At the DFT (PBEsol) level, a Zn atom occupying a Ga lattice site (Zn$_{Ga}$) (site 1 of 2) in monoclinic GaAl$_{2}$N$_{3}$ in No. 8 (1/6 substitution) shows a lattice parameter along the a axis of 11.52 Å, a b lattice parameter of 3.127 Å, a cell parameter along the c axis of 7.444 Å, an average bond length at the dopant site (4 nearest neighbors) of 2.001 Å and a relative change in volume per atom of 0.296 %.

At the DFT (PBEsol) level, a (11$\bar{2}$0) slab of MoB$_{2}$ (roughly 11 angstroms thick) shows a lattice parameter along the a axis of 3.278 Å, a b lattice parameter of 5.225 Å, a mean NN distance of 1.939 Å and a vertical height h between the lowest and highest atoms of 9.182 Å.

According to DFT (r2SCAN), rhombohedral CsCrS$_{2}$ in No. 166 has a lattice parameter along the a axis of 3.719 Å and a cell parameter along the c axis of 23.17 Å.

At the DFT (PBEsol) level, hexagonal RhCo in No. 187 shows a lattice parameter along the a axis of 2.618 Å, a cell parameter along the c axis of 4.132 Å, a volumetric mass density of 10.96 g/cc, a mean NN distance of 2.560 Å and a mean bond length at the Co site for 12-fold coordination of 2.589 Å.

At the DFT (PBEsol) level, In substituting for Al (site 5 of 5) in WMoAl10 in P312 (1 in 30) shows a lattice parameter along the a axis of 4.905 Å, a cell parameter along the c axis of 8.849 Å, an average bond length at the dopant site (12 nearest neighbors) of 2.835 Å and a relative change in volume per atom of 1.323 %.

At the DFT (r2SCAN) level, tetragonal GaBSb$_{2}$ in No. 115 shows a lattice parameter along the a axis of 3.998 Å and a cell parameter along the c axis of 5.808 Å.

According to DFT (PBEsol), Fe2VN3 in P3m1 has a lattice parameter along the a axis of 2.993 Å, a cell parameter along the c axis of 7.397 Å, a volumetric mass density of 5.921 g/cc, a mean NN distance of 1.825 Å and a closest atom–atom distance of 1.792 Å.

According to DFT (r2SCAN), a P atom occupying a Si lattice site (P$_{Si}$) (site 8 of 10) in monoclinic SnGeSi$_{10}$ in No. 8 (3.33% P doping) has a lattice parameter along the a axis of 14.47 Å, a b lattice parameter of 3.928 Å, a cell parameter along the c axis of 9.317 Å, an average bond length at the dopant site (4 nearest neighbors) of 2.354 Å and a relative change in volume per atom of -0.532 %.

According to DFT (PBE), an Ag atom occupying an Au lattice site (Ag$_{Au}$) in tetragonal Na$_{5}$AuO$_{2}$S in No. 123 (1/4 substitution) has a lattice parameter along the a axis of 4.583 Å, a cell parameter along the c axis of 8.612 Å, an average bond length at the dopant site (2 nearest neighbors) of 2.029 Å and a relative change in volume per atom of -0.058 %.

At the DFT (PBE) level, a Pb atom occupying a Bi lattice site (Pb$_{Bi}$) in a sheet of BiSbSeTe$_{2}$ (1/4 substitution) shows a lattice parameter along the a axis of 4.291 Å, a b lattice parameter of 7.428 Å, a vertical height h between the lowest and highest atoms of 7.218 Å, an average bond length at the dopant site (6 nearest neighbors) of 3.120 Å and a relative change in area per atom of 0.182 %.

At the DFT (PBE) level, an As atom occupying a Ge lattice site (As$_{Ge}$) in B20 CoGe (1/16 substitution) shows a lattice parameter along the a axis of 4.640 Å, an average bond length at the dopant site (13 nearest neighbors) of 2.671 Å and a relative change in volume per atom of 0.233 %.

At the DFT (PBE) level, orthorhombic Mg$_{4}$CdO$_{5}$ in No. 71 shows a lattice parameter along the a axis of 3.072 Å, a b lattice parameter of 4.398 Å, a cell parameter along the c axis of 15.55 Å, a volumetric mass density of 4.577 g/cc, a mean NN distance of 2.122 Å and a closest atom–atom distance of 2.080 Å.

According to DFT (PBE), a Br atom occupying a Te lattice site (Br$_{Te}$) in a sheet of Sc$_{4}$SSe$_{3}$Te$_{2}$ (1/4 substitution) has a lattice parameter along the a axis of 3.871 Å, a b lattice parameter of 6.738 Å, a vertical height h between the lowest and highest atoms of 6.692 Å, an average bond length at the dopant site (3 nearest neighbors) of 2.771 Å and a relative change in area per atom of -1.583 %.

At the DFT (r2SCAN) level, a N atom occupying an O lattice site (N$_{O}$) in tetragonal MgCr$_{2}$O$_{4}$ in No. 141 (1/16 substitution) shows a lattice parameter along the a axis of 5.923 Å, a cell parameter along the c axis of 8.237 Å, an average bond length at the dopant site (4 nearest neighbors) of 1.961 Å and a relative change in volume per atom of -0.083 %.

At the DFT (PBEsol) level, a Ba atom occupying a La lattice site (Ba$_{La}$) in orthorhombic LaMnSi$_{2}$ in No. 63 (-1% biaxial strain in the (010) plane, 1/8 doping) shows a lattice parameter along the a axis of 4.066 Å, a b lattice parameter of 17.83 Å, a cell parameter along the c axis of 3.952 Å, an average bond length at the dopant site (14 nearest neighbors) of 3.216 Å and a relative change in volume per atom of 0.922 %.

According to DFT (r2SCAN), a Ta atom occupying a Zr lattice site (Ta$_{Zr}$) in cubic Laves phase ZrV$_{2}$ (1/8 substitution) has a lattice parameter along the a axis of 7.311 Å, an average bond length at the dopant site (16 nearest neighbors) of 3.008 Å and a relative change in volume per atom of -0.998 %.

At the PBE+D3(BJ) level, monoclinic WMo$_{2}$S$_{6}$ in No. 8 shows a lattice parameter along the a axis of 5.464 Å, a b lattice parameter of 9.464 Å, a cell parameter along the c axis of 6.268 Å, a volumetric mass density of 6.083 g/cc, a mean NN distance of 2.401 Å and a β angle of the conventional unit cell of 106.9 deg.

According to DFT (PBE), a (010) slab of WGeSi (thickness ≈ 8 Å, indexed as {001} in the underlying tetragonal cell) has a lattice parameter along the a axis of 4.646 Å, a b lattice parameter of 4.655 Å, a mean NN distance of 2.591 Å and a vertical height h between the lowest and highest atoms of 7.179 Å.

According to DFT (r2SCAN), a vanadium atom occupying a Ta lattice site in cubic TaRu$_{3}$ in No. 221 (1/8 substitution) has a lattice parameter along the a axis of 3.866 Å, an average bond length at the dopant site (12 nearest neighbors) of 2.679 Å and a relative change in volume per atom of -0.859 %.

At the DFT (r2SCAN) level, monoclinic SnGe$_{2}$O$_{6}$ in No. 15 shows a lattice parameter along the a axis of 9.998 Å, a b lattice parameter of 9.057 Å and a cell parameter along the c axis of 5.606 Å.

According to DFT (PBEsol), cubic Hg$_{3}$Te$_{2}$Br$_{2}$ in No. 199 has a lattice parameter along the a axis of 9.589 Å. In the lab, it shows a = 9.53 Å (cubic).

According to PBE+D3(BJ), TlGaGe2Te2 in R3m has a lattice parameter along the a axis of 4.164 Å, a cell parameter along the c axis of 35.39 Å, a volumetric mass density of 6.323 g/cc, a mean NN distance of 2.614 Å and an avg. interlayer spacing of 11.79 Å.

According to DFT (PBEsol), a Br atom occupying a Se lattice site (Br$_{Se}$) (next to 3 Mg and 3 Zn) in rhombohedral Mg$_{3}$ZnSe$_{4}$ in No. 166 (25% Br doping) has a lattice parameter along the a axis of 3.869 Å, a cell parameter along the c axis of 39.09 Å, an average bond length at the dopant site (6 nearest neighbors) of 2.971 Å and a relative change in volume per atom of 6.848 %.

According to DFT (r2SCAN), hcp Ir in No. 194 has a lattice parameter along the a axis of 2.736 Å and a cell parameter along the c axis of 4.430 Å.

At the DFT (PBEsol) level, Be substituting for Al (site 5 of 6) in Al6PAs5 in P3m1 (1 in 18) shows a lattice parameter along the a axis of 3.974 Å, a cell parameter along the c axis of 19.42 Å, an average bond length at the dopant site (4 nearest neighbors) of 2.274 Å and a relative change in volume per atom of -1.569 %.

At the rev-vdW-DF2 level, NbWTe4 in P-6m2 shows a lattice parameter along the a axis of 3.600 Å and a cell parameter along the c axis of 13.90 Å.

According to DFT (PBEsol), fluorite-type MgF$_{2}$ has a lattice parameter along the a axis of 4.930 Å, a volumetric mass density of 3.453 g/cc, a mean NN distance of 2.135 Å and a mean bond length at the Mg site for 8-fold coordination of 2.135 Å. In experiments on MgF2 (sellaite, P42/mnm), the density is 3.18 g/cm³.

At the DFT (LDA) level, trigonal Zn$_{4}$S$_{3}$Se in No. 156 shows a lattice parameter along the a axis of 3.791 Å, a cell parameter along the c axis of 12.47 Å, a volumetric mass density of 4.671 g/cc, a mean NN distance of 2.310 Å and a closest atom–atom distance of 2.291 Å.

According to DFT (PBEsol), monoclinic NaSn$_{2}$ in No. 12 has a lattice parameter along the a axis of 13.40 Å, a b lattice parameter of 6.879 Å, a cell parameter along the c axis of 15.43 Å and a β angle of the conventional unit cell of 102.5 deg. As measured, NaSn2 (C2/m) has a = 13.392, b = 6.854, c = 15.489 Å (150 K, X-ray diffraction, on the paper's own axes).

At the DFT (PBEsol) level, trigonal Mg$_{3}$P$_{2}$ in No. 164 shows a lattice parameter along the a axis of 4.137 Å and a cell parameter along the c axis of 6.481 Å.

At the DFT (r2SCAN) level, a Si atom occupying an Al lattice site (Si$_{Al}$) (site 2 of 3) in triclinic Na$_{7}$Al$_{3}$O$_{8}$ in No. 2 (1/6 substitution) shows a lattice parameter along the a axis of 5.840 Å, a b lattice parameter of 7.940 Å, a cell parameter along the c axis of 11.37 Å, an average bond length at the dopant site (4 nearest neighbors) of 1.651 Å and a relative change in volume per atom of 1.447 %.

At the DFT (PBE) level, As(Te) (site 1 of 2) in Cd3SSeTe in #1 (substituted fraction x = 1/4) shows a lattice parameter along the a axis of 4.362 Å, a b lattice parameter of 7.573 Å, a cell parameter along the c axis of 11.72 Å, an average bond length at the dopant site (4 nearest neighbors) of 2.626 Å and a relative change in volume per atom of -2.173 %.